At the MGGAC level, PtGa2SnO6 (R3) shows a calculated bandgap energy of 0.00 eV.
According to DFT-HSE06, orthorhombic VTaSr4N2O6 (Amm2) has an atomic volume of 14.1 A^3/atom.
According to TM, rhombohedral ZnGeN2 (R-3m) has a density of states N(E) averaged over approximately E_F ± 0.2 eV of 0.178 states/eV per atom and an avg. Fermi velocity v_F of 2.662 10⁵ m/s.
According to DFT-r2SCAN, BaRuPtO6 (P-31m) has a theoretical density of 6.483 g/cc, a ⟨d_NN⟩ of 2.029 angstrom, a unit-cell parameter a of 5.294 angstrom and a length of lattice vector c of 11.17 angstrom.
According to DFT-HSE06, tetragonal Ag2USi2 (P4/nmm) (remark: doubtful: it includes the strain energy of another functional's geometry) has a formation energy per atom of -0.15 eV per atom.
At the SevenNet-l3i5 (machine-learned potential) level, tetragonal Al2Co4TiTa (P4/mmm) shows a formation energy per atom of -0.58 eV per atom.
At the DFT-r2SCAN level, monoclinic Ni3Nb (P21/m) shows an atomic volume of 12.0 A^3/atom. Measurements on Ni3Nb (Pmmn) find a volume of 12.44 Å³/atom (diffraction).
At the DFT-HSE06 level, orthorhombic HfBi2Cu2O4SeS (Cmcm) shows a calculated bandgap energy of 1.34 eV.
At the HSE06+D3(BJ) level, monoclinic C8H6O2 (P21/c) shows a calculated bandgap energy of 3.78 eV.
According to PBEsol+D3, tetragonal AuLiRb2H6 (I4/mmm) (+1% uniaxial strain along [100]) (remark: doubtful) has a harmonic average of the effective mass of holes over crystal directions of 0.826 mₑ.
According to PET-OMat-S (machine-learned potential), orthorhombic Co3RuSi8 (Cmmm) (at 12 GPa) has an atomic volume of 12.7 A^3/atom.
According to DFT-HSE06, LaMnSiN (P4/nmm) (-3.6% uniaxial strain along [001], other dimensions held) has a net magnetization of 0.66 μ_B/atom.
According to DFT-PBEsol, Ca4Zn2N2BiSb (P4/mmm) has a C33 of 128.1 GPa, a C44 of 62.38 GPa, a VRH Poisson's ratio of 0.216, a polycrystalline longitudinal elastic wave velocity v_l of 4.990 km s⁻¹, a speed of sound (shear waves, polycrystal) of 3.003 km s⁻¹ and a θ_D^el of 365.1 K.
At the DFT-r2SCAN level, Zr3Ir2PdGaAl2 (Amm2) shows a formation energy per atom of -0.97 eV per atom.
At the MACE-MPA-0 (machine-learned potential) level, orthorhombic Al2ScBP4 (Imm2) (remark: without LO-TO splitting) shows an ω_max(Γ) of 841 cm⁻¹.
At the HSEsol level, IrPt4Al5 (P4/mmm) shows an atomic volume of 13.9 A^3/atom.
According to ωB97X, rhombohedral CdCN2 (R-3m) (-1.6% biaxial strain in the (0001) plane) has a calculated minimum vertical band gap of 8.475 eV.
At the SCAN level, tetragonal Cs2SCl4Br2 (I4/mmm) shows a calculated bandgap energy of 2.20 eV.
According to DFT-HSE06, tetragonal CuNi6Ir (P4/mmm) has an atomic volume of 11.5 A^3/atom.
According to DFT-HSE06, tetragonal NiCo4Si5 (P4/m) has a net magnetization of 0.29 μ_B/atom.
At the PET-MAD-S 1.6 (machine-learned potential) level, monoclinic B6N3As2Sb (Cm) shows a formation energy per atom of 0.13 eV per atom.
At the rev-vdW-DF2 level, Ga2STe2 (R-3m) shows a formation energy per atom of -0.25 eV per atom.
At the MACE-MPA-0 (machine-learned potential) level, orthorhombic CuO (Cmce) (-0.5% uniaxial strain along [100]) (remark: doubtful: it relaxed to a cell whose proportions differ from the given one's by over 8%) shows an E_strain of 0.245 meV per atom and a uniaxial stress σ (positive in tension) of -1.411 GPa.
According to DFT-HSE06, orthorhombic Pb2InYO7 (Imma) has a formation energy per atom of -1.55 eV per atom.